Computed values

rock-salt CaO (space group Fm-3m), at 10 GPa | PBE+D3 | mean atomic volume 12.9 Å3/atom [experimental value: CaO (Fm-3m) at ambient pressure: volume = 13.92 Å³/atom (300 K, diffraction)]
hexagonal lanthana (space group P3̄m1) | RPBE (remark: doubtful) | hole effective mass m_h* harmonically averaged over directions 1.931 m_0
Cs2AgBiCl6 double perovskite (space group Fm-3m) | GGA-PBEsol (remark: without LO-TO splitting) | highest-frequency Γ mode without LO–TO splitting 274 cm^-1 [experimental value: highest zone-centre phonon = 280 cm⁻¹ (single crystal, Raman spectroscopy at 532 nm)]
B11 ZrAg (space group P4/nmm), under uniaxial strain of +3.6% in the [110] direction, other dimensions fixed | GGA-PBEsol | ⟨d_NN⟩ 2.879 angstrom | smallest first-neighbour distance of zirconium 2.900 angstrom | longest Zr–X distance (X = first-shell neighbor) 3.509 angstrom
half-Heusler LuNiSb | GGA-PBEsol | polycrystalline Poisson's ratio ν (Hill average) 0.241 | longitudinal wave velocity of the polycrystalline aggregate 4.444 km s⁻¹ | transverse sound velocity v_t of the polycrystalline aggregate 2.597 km s⁻¹ | Debye temperature from elastic constants 317.4 K [experimental value: longitudinal speed of sound = 4.5 km/s (polycrystal, 295 K, ultrasonic pulse measurement), transverse speed of sound = 2.585 km/s (polycrystal, 295 K, ultrasonic pulse measurement)]
ScYN2 (space group P4/nmm) | GGA-PBEsol | Hill shear modulus 138.9 GPa | Hill-averaged Young's modulus 332.6 GPa | C11 367.9 GPa | C12 91.33 GPa | C13 89.07 GPa | C33 372.0 GPa
rock salt scandium mononitride (space group Fm3̄m) | GGA-PBEsol | mean density of states in a window of roughly ±0.4 eV centred on E_F 0.039 states/eV per atom | Hill shear modulus 167.8 GPa | Hill-averaged Young's modulus 399.3 GPa | C11 431.9 GPa | C12 106.2 GPa | C44 171.1 GPa
SbAl (space group I4₁/amd) | rev-vdW-DF2 | mean density of states in a window of roughly ±0.2 eV centred on E_F 0.521 states/eV per atom | avg. Fermi velocity v_F 10.06 10⁵ m/s
GaAlP2 (space group P3m1) | LDA | mean atomic volume 20.1 Å3/atom
BeZnS₂ (space group R3m), +1% uniaxial strain parallel to [0001] | GGA-PBEsol (remark: without LO-TO splitting) | highest-frequency Γ mode without LO–TO splitting 565 cm^-1
antifluorite sodium selenide | CHGNet 0.3.0 (machine-learned potential) | mean atomic volume 26.9 Å3/atom [experimental value: volume = 26.31 Å³/atom (diffraction)]
PbMgSe2 (space group R-3m) | GGA-PBEsol | calculated E_gap 0.64 eV